| Formula | Space group | Case | measured | Method | Mean atomic volume [Å³/atom] |
|---|---|---|---|---|---|
| tetragonal AlB₄N₅ | I-4 | - | - | TM | 6.7 |
| cubic MnNi₃S₄ | P-43m | -2.25% (110) biaxial strain | - | HSE | 16.2 |
| monoclinic MgMoSe₄ | C2/c | -3% (010) biaxial strain | - | rVV10 | 24.6 |
| orthorhombic ordered KNa₀.₅Li₀.₅S₀.₅Se₀.₅ | Pmm2 | -0.5% (100) biaxial strain | - | PET-MAD-S 1.6+D3(BJ) (machine-learned potential) | 24.3 |
| Ti2Rh | I4/mmm | +0.5% biaxial strain in the (100) plane | - | r2SCAN+D3(BJ)-ATM | 15.2 |
| orthorhombic Pt₂Pd | Fmmm | - | - | r²SCAN | 15.1 |
| tetragonal TaFeNi₂ | I4/mmm | - | - | r²SCAN | 12.4 |
| WNi6Zn | P4/mmm | - | - | r²SCAN | 11.3 |
| tetragonal BaCa₂Ag | P4/mmm | - | - | HSE | 39.7 |
| monoclinic BaMgB₂O₅ | C2 | -0.5% (100) biaxial strain | - | HSE | 13.2 |
| tetragonal CaS₃ | P-42₁m | - | - | r2SCAN+D3(BJ) | 20.0 |
| BaMn2Sn2 | I4/mmm | - | - | r2SCAN-L | 26.1 |
| tetragonal Cs₃Ag₂Br | P4/mmm | - | - | SevenNet-l3i5 (machine-learned potential) | 44.5 |
| Li5AuCu4 | Cmmm | - | - | HISS | 14.0 |
| orthorhombic CaS₂ | Cmcm | - | - | r2SCAN+D3(BJ) | 23.9 |
| tetragonal SrCuSeF | P4/nmm | +2% uniaxial deformation along [110] | unstrained SrCuSeF (P4/nmm): volume 18.25 Å³/atom (diffraction) | HSE | 18.5 |
| hexagonal KLiTe | P6₃/mmc | - | KLiTe (P4/nmm): volume 30.12 Å³/atom (diffraction) | DFT-LDA | 28.4 |
| Nb2ZnC | P63/mmc | - | - | HSE | 14.5 |
| rhombohedral In₃Al₂NAs₄ | R3m | - | - | r²SCAN | 23.4 |
| tetragonal ordered Si₁.₅Ge₀.₅C | I-4m2 | +3% (100) biaxial strain | - | GGA-PBEsol | 13.3 |
| Nb3MoW2Ru3Ni3 | P-1 | - | - | GGA-PBEsol | 14.1 |
| B8 BaO | - | +1.2% uniaxial deformation along [1-100] | - | SCAN | 20.5 |
| YNi2In4 | I4/mmm | - | - | r²SCAN | 19.5 |
| tetragonal AgBTe₂ | I-42d | - | - | SevenNet-l3i5 (machine-learned potential) | 25.3 |